The (116) surface of Ta4MoFe (P4/mmm) was studied in r2SCAN, where its surface energy equals 3.05 J/m2. Within r2SCAN, a (102)-oriented surface of Os2Sn3 (P-4c2) (remark: may be polar) is found to have a surface energy of 1.41 J/m2. A (101)-oriented surface of Pd9Si2 (Pnma) was studied in r2SCAN, where its surface energy equals 1.61 J/m2. Within r2SCAN, HoFeAl5 (P4/mmm) is found to have a ρ_calc of 4.88 g/cm3, an E_compound − E_competing phases of 27 meV/atom and a N(E_F) of 0.28 per eV per atom. Within HSE06, Cu3ScO6 (Cmmm) is found to have a calculated band gap E_g of 1.83 eV. Nb5Ga3 (I4/mcm) was studied in r2SCAN, where its magnetic moment equals 0.00 μB per atom. Within r2SCAN+DMFT at 600 K, paramagnetic, BaV3O8 (P21/m) is found to have a largest single-axis instantaneous local moment from dynamical mean-field theory of 1.57 μB and a largest screened local moment along one axis from paramagnetic DMFT of 0.95 μB. Al2CS (I-42d) was studied in HSE06, where its calculated band gap E_g equals 2.51 eV. MgSe2O5 (Pbcn) was studied in r2SCAN, where its ρ_calc equals 4.06 g/cm3, its E_compound − E_competing phases equals -31 meV/atom and its cohesive energy (E_coh) equals 4.04 eV/atom. Within r2SCAN+U+rVV10, rozenite (FeSO4·4H2O) is found to have an E_form of -1.28 eV/atom. When FeSO4·4H2O (P21/c) is measured, the formation enthalpy is -2129 kJ/mol for FeH8SO8 (at 298 K). Within HSE06, with r2SCAN's spin-orbit correction, Sc2Se2S (Fddd) (light: lamp, lifetime: 1, gap: HSE06, bands: semilocal) is found to have a calculated band gap E_g in the photovoltaic cell of 1.37 eV. Within r2SCAN, orthorhombic platinum monosilicide (Pnma) is found to have a calculated band gap E_g of 0.00 eV. In experiments on PtSi (Pnma), the band gap is 0 eV (B31, a metal, no gap). Within r2SCAN, Li3ScCl6 (C2) is found to have an E_form of -2.22 eV/atom. Within r2SCAN, Pd4TlAs3 (Imm2) is found to have a V/N of 18.2 Å3/atom. Within DD-r2SCANH, ScAlO3 (Pm-3m) is found to have a DD-r²SCANH direct–fundamental gap difference E_g,dir − E_g of 0.97 eV. Within r2SCAN, FeCo8 (I4/mmm) is found to have a largest site-resolved magnetic moment of 2.95 μB, a magnetisation μ_0M of 2.07 T, an absolute spin polarisation at the Fermi level of 60 % and a ferromagnetic stabilization energy relative to the lowest competing magnetic order of 175 meV per magnetic atom. Within r2SCAN, Ba2ZnWO6 (Fm-3m) is found to have a ρ_calc of 7.67 g/cm3, an E_compound − E_competing phases of -17 meV/atom and a cohesive energy (E_coh) of 5.76 eV/atom. LaTiRh (P4/nmm) was studied in r2SCAN, where its E_form equals -0.58 eV/atom. Within r2SCAN, half-Heusler NbCoSb is found to have a largest site-resolved magnetic moment of 0.62 μB, a magnetisation μ_0M of 0.22 T, an absolute spin polarisation at the Fermi level of 92 % and a ferromagnetic stabilization energy relative to the lowest competing magnetic order of 21 meV per magnetic atom. A (001)-oriented surface of Ag2MgGeS4 (P-42m) was studied in r2SCAN, where its surface energy equals 0.35 J/m2. Within r2SCAN, CuAg5 (P4/mmm) is found to have a V/N of 16.3 Å3/atom. CaFeC (P4/nmm) was studied in r2SCAN with spin-orbit coupling in second variation, where its μ_orb of the most magnetic atom (r2SCAN) equals 0.032 μB. A (110)-oriented surface of Ni3Sb (Pmmn) (without spin polarization) was studied in PBEsol, where its electron work function equals 4.46 eV. Within rev-vdW-DF2, germanium ditelluride (Ibam) is found to have a magnetic moment of 0.00 μB per atom. Within r2SCAN, the (001) surface of beta-CdP2 (P43212) is found to have a surface energy of 0.49 J/m2. Ca3ScAl8 (P-4m2) was studied in r2SCAN, where its V/N equals 20.3 Å3/atom. A (100)-oriented surface of Co3Ga2Ge2 (Immm) was studied in r2SCAN, where its electron work function equals 4.78 eV. Sr2ScRuO6 (P-1) was studied in r2SCAN, where its V/N equals 12.7 Å3/atom. Within r2SCAN, a (11-20)-oriented surface of Cu2Cd3P10 (R3m) is found to have an ionisation energy of 5.30 eV. Within r2SCAN, La2Rh7 (R-3m) is found to have a V/N of 17.8 Å3/atom. Measurements on La2Rh7 (P63/mmc) find a volume of 17.63 Å³/atom (diffraction). Within r2SCAN, Sc3CO2 (C2/m) is found to have a V/N of 11.6 Å3/atom. Within r2SCAN, a (105)-oriented surface of WRu5Si4 (P4/mmm) is found to have a surface energy of 2.09 J/m2.